| Crystal | Space group | Case | experiment | Theory | Remark | Result |
|---|---|---|---|---|---|---|
| C6 F6 | P21/c | - | - | HSE06+BSE | - | exciton binding energy (lowest direct state) 2.143 eV; index of refraction n at a wavelength of 589 nm accounting for electron-hole attraction 1.692 |
| Ag1 Cu1 Pd4 Sn2 | P4/nmm | external pressure of 4 GPa | - | TM | - | density of states N(E) averaged over approximately EF ± 0.4 eV 0.393 states/eV per atom |
| Hf1 Si2 Zr1 | P4/mmm | - | - | DFT-r2SCAN | - | formation enthalpy -0.68 eV per atom |
| antimony trioxide | Pccn | - | highest zone-centre phonon 683.3 cm⁻¹ (powder, Raman) | DFT-PBEsol | without LO-TO splitting | highest Γ-point phonon frequency 660 cm^-1 |
| TlSe-type InGaSe2 | - | initially I4cm | - | HLE17 | - | density of states N(E) averaged over approximately EF ± 0.4 eV 0.146 states/eV per atom |
| Hg4 Mg1 S5 | P3m1 | - | - | DFT-r2SCAN | - | lattice parameter a 4.166 Å; lattice parameter c 33.87 Å; volumetric mass density 6.438 g/cc; average nearest-neighbour interatomic distance 2.535 Å; minimum first-shell coordination distance d_min of Mg 2.445 Å; maximum distance from Mg to its first-shell neighbors 2.498 Å |
| Cd1 P4 Se1 Tl4 | R3m | under uniaxial strain of +3.6% in the [1-100] direction | - | DFT-HSE06 | - | theoretical energy band gap 0.00 eV |
| Fe1 Pt3 Zn2 | P4/mmm | - | - | DFT-PBEsol | - | mean atomic volume 13.9 Å³/atom |
| Ga1 In1 P1 Sb1 | R3m | uniaxial strain ∥ [11-20]: +3%, transverse dimensions constant | - | DFT-r2SCAN | - | total energy per atom referenced to zero strain 6.653 meV per atom; uniaxial stress σ (positive in tension) 2.578 GPa |
| As3 Sc2 Zr1 | I4/mmm | - | - | DFT-r2SCAN | - | density of states N(E) averaged over approximately EF ± 0.2 eV 0.281 states/eV per atom |
| O8 Pb6 Sn1 | Fm-3m | - | - | PBEsol+D3(BJ) | - | formation enthalpy -1.13 eV per atom |
| Pb7 S1 Se5 Te1 | R3m | under uniaxial strain of +1.5% in the [0001] direction | - | DFT-HSE06 | - | theoretical energy band gap 0.74 eV |
| CsNiF3 | Pm-3m | - | - | DFT-PBEsol | not the ground state | transverse acoustic velocity vT in polycrystalline form 2.667 km s⁻¹; ΘD (elastic) 363.9 K |
| WMoO6 | R3m | - | - | PET-OMAD-S (machine-learned potential) | - | mean atomic volume 14.0 Å³/atom |
| Ge2 Hg1 S2 Te1 | P-3m1 | - | - | DFT-PBEsol | doubtful: the gap is so narrow that the bands may be crossed or inverted | theoretical Eg (direct) 0.776 eV |
| manganese diboride | P6/mmm | - | volume 7.92 Å³/atom (diffraction) | DFT-PBEsol | - | mean atomic volume 7.5 Å³/atom |
| Pt3 V2 Zn1 | P4/mmm | (110) in-plane biaxial strain of +0.8% | - | PET-OMat-S (machine-learned potential) | - | total energy per atom referenced to zero strain 1.552 meV per atom; mean biaxial stress (tension positive) 2.108 GPa |
| Ag1 Co2 Cu3 | P4/mmm | - | - | AM05 | doubtful: it includes the strain energy of another functional's geometry | formation enthalpy 0.22 eV per atom |
| Pb4 Se1 Te4 Zn1 | R3m | - | - | SevenNet-l3i5 (machine-learned potential) | without LO-TO splitting | highest Γ-point phonon frequency 167 cm^-1 |
| SrPb5Se6 | C2/m | - | - | DFT-HSE06 | - | mean atomic volume 29.7 Å³/atom |
| Nb1 Ni2 Si2 | I4/mmm | - | - | DFT (LDA) | doubtful: it includes the strain energy of another functional's geometry | formation enthalpy -0.65 eV per atom |
| Mg2LuWO6 | R3 | - | - | WC | - | theoretical energy band gap 0.00 eV |
| CdAsI | P21/m | -1.5% biaxial strain in the (001) plane | - | rVV10 | - | density of states N(E) averaged over approximately EF ± 0.2 eV 0.183 states/eV per atom; total energy per atom referenced to zero strain 1.936 meV per atom; mean biaxial stress (tension positive) -0.599 GPa |
| C4 Hf2 Ta1 W1 | C2/m | - | - | PET-OMat-S (machine-learned potential) | - | Voigt–Reuss–Hill shear modulus 192.4 GPa; E_Hill 470.7 GPa; Poisson's ratio (Hill) 0.223; aggregate compressional wave velocity VP 6.255 km s⁻¹; transverse acoustic velocity vT in polycrystalline form 3.733 km s⁻¹; ΘD (elastic) 543.8 K |